With PET-OMAD-S (machine-learned potential), we obtain for cubic BaSrAgBi in F4̄3m, #216 a bulk modulus K of 32 GPa.
Calculations on orthorhombic K₂CdTe₂ in Ibam, #72 with r²SCAN yield a minimum optical phonon frequency ω_min at the Γ point (imaginary modes negative) of 45.63 cm^-1, a mean electronic dielectric constant ε∞ of 4.489 and a mean long-wavelength refractive index of 2.119.
With HSE06, we obtain for hexagonal EuSi₂ in P6/mmm, #191 (remark: not the ground state; doubtful: it relaxed to a cell whose proportions differ from the given one's by over 8%) a minimum optical phonon frequency ω_min at the Γ point (imaginary modes negative) of -97.29 cm^-1.
Calculations on rock-salt ZnSe ((001) biaxial strain, ε = +3%) with r²SCAN yield a N(E) within ~0.2 eV of EF of 0.281 states/eV per atom, an average vF of 3.979 10⁵ m/s, an energy relative to the unstrained structure of 12.54 meV/atom and a ⟨σ∥⟩ (tension positive) of 3.305 GPa.
With LDA, we obtain for CaAgRhH6 in F-43m a V/N of 8.8 Å^3/atom.
Calculations on SrRuP in P4/nmm with SevenNet-0 (machine-learned potential) yield an E_form of -0.90 eV atom⁻¹.
Calculations on tetragonal La₄SnP in P4/mmm, #123 with r²SCAN yield a ρλ figure of merit for c-axis transport of 23.86 10⁻¹⁶ Ω m².
With r²SCAN, we obtain for CuAu-ordered InCuS2 in P-4m2 an average electron effective mass of 0.08 m₀. When InCuS2 (I-42d) is measured, the electron mass is 0.16 m_e.